ε1-Cu3Ge [Pmmn], -1% uniaxial strain along [100]
functional: PBEsol
atomic volume: 12 A^3/atom

calcium pyroniobate (Ca₂Nb₂O₇) [#12], ε_biax = -1% in the (001) plane
functional: r²SCAN
lattice parameter along the a axis: 6.732 Å
unit-cell edge length b: 9.568 Å
unit cell dimension c: 5.541 Å
crystal density: 3.579 g/cc
avg. NN distance r_NN: 1.936 Å
shortest O–neighbor distance in the first coordination shell: 1.832 Å
expt.: unstrained Ca2Nb2O7 (P21): density 4.39 g/cm³

NaCaHfNbO₆ [#216]
functional: SevenNet-l3i5+D3(BJ) (machine-learned potential)
atomic volume: 13 A^3/atom

VGaF₃ [#221], ε_biax = +1% in the (001) plane
functional: r2SCAN0
calculated band gap: 3.0 eV

palmierite-type Ba₃Nb₂O₈ [#166]
functional: r²SCAN
lattice parameter along the a axis: 6.060 Å
unit cell dimension c: 21.35 Å
crystal density: 5.325 g/cc
avg. NN distance r_NN: 2.030 Å
shortest Ba–neighbor distance in the first coordination shell: 2.569 Å
distance from Ba to its farthest first-shell neighbor: 2.782 Å
expt.: a = 6.048, c = 21.289 Å (diffraction)

C2N4O4S3 [C2/c], at 1.5 GPa
functional: rVV10
directionally averaged hole effective mass (harmonic mean): 2.797 mₑ

Ag2Mo2O7 [P-1], +2% biaxial strain in the (100) plane
functional: HSE06
CBM effective mass: 1.93 mₑ

CdSb₂S₄ [#166]
functional: r2SCAN+D3(BJ)
atomic volume: 23 A^3/atom

Ti₂GaN MAX phase, +1.6% [11̄00] uniaxial strain, lateral dimensions fixed
functional: r2SCAN+SOC
near-Fermi-level density of states (DOS, window half-width ≈ 0.2 eV): 0.416 states/eV per atom

CoPtNi₆ [#187]
functional: r²SCAN
transverse wave speed c_T in a polycrystalline solid: 2.256 km/s
Debye temperature (elastic): 338.2 K

ZrNi2Si2 [I4/mmm], -2% biaxial strain in the (100) plane
functional: MACE-MPA-0 (machine-learned potential)
strain energy: 10.57 meV/atom
average of the two in-plane principal stresses (tension taken as positive): -6.447 GPa

HfRhGe [#62]
functional: HISS
near-Fermi-level density of states (DOS, window half-width ≈ 0.4 eV): 0.473 states/eV per atom

GeSnTe₄ [#36]
functional: BEEF-vdW
calculated band gap: 0.0 eV

CdGe3C2 [P3m1]
functional: PET-OMat-S (machine-learned potential)
lowest Γ-point phonon frequency excluding acoustic modes (imaginary reported as negative): 68.41 1/cm

AuAg₂Sn₄ [#12]
functional: SCAN
remark: doubtful: it includes the strain energy of another functional's geometry
formation energy per atom: 0.0 eV per atom

InGa₂Sc₃N₆ [#38], under biaxial strain of +2% in the (001) plane, other dimensions fixed
functional: r²SCAN
directionally averaged hole effective mass (harmonic mean): 0.179 mₑ
strain energy: 10.64 meV/atom
average of the two in-plane principal stresses (tension taken as positive): 6.621 GPa